formula & symmetry & system & method & remark & E$_{vac}$ − E$_{F}$ [eV] & lab value \\
\hline
TiRh$_{5}$Ga$_{4}$(110) & P4/mmm & 4.2 Å thick film & DFT (r2SCAN) & - & 4.6 & - \\
rutile molybdenum(IV) oxide(110) & - & 6.5 Å thick film & DFT-PBEsol & doubtful & 4.2 & MoO2 (P21/c): work function = 5.9 eV (photoemission spectroscopy) \\
TiAuAl & - & (11-20) film, about 11 Å thick, with Sn for the outermost Al & DFT-PBEsol & - & 4.5 & - \\
TaW$_{4}$Ir$_{5}$(110) & P4/mmm & 3.9 Å thick film & r2SCAN+rVV10 & - & 4.7 & - \\
SiBiTe$_{3}$ & - & Bi-site Ge in a sheet, site fraction 1/6 & sX-LDA & doubtful & 5.5 & - \\
Fe$_{2}$Co$_{2}$PtNi(10$\bar{1}$0) & P$\bar{3}$m1 & 14.0 Å thick film & BEEF-vdW & - & 4.6 & - \\
Rh$_{3}$Ni(111) & Pm$\bar{3}$m & 6.4 Å thick film & DFT-PBEsol & - & 5.2 & - \\
RhPt$_{8}$Al$_{2}$(001) & C2/m & 5.9 Å thick film & HSEsol & - & 5.0 & - \\
BaCu(11$\bar{2}$0) & R$\bar{3}$m & 6.6 Å thick film & DFT (r2SCAN) & - & 2.5 & BaCu (P63/mmc): work function = 2.5 eV \\
LaPtI & - & S substituting for I in a sheet, 1 in 8 & hybrid DFT (HSE06) & doubtful & 4.8 & - \\
ScPt3Ga3 & R-3 & (0001) surface, 11.7 Å film & DFT (LDA) & - & 2.9 & - \\
VO & P4/nmm & (001) surface, 13.4 Å film & DFT (r2SCAN) & doubtful & 2.9 & - \\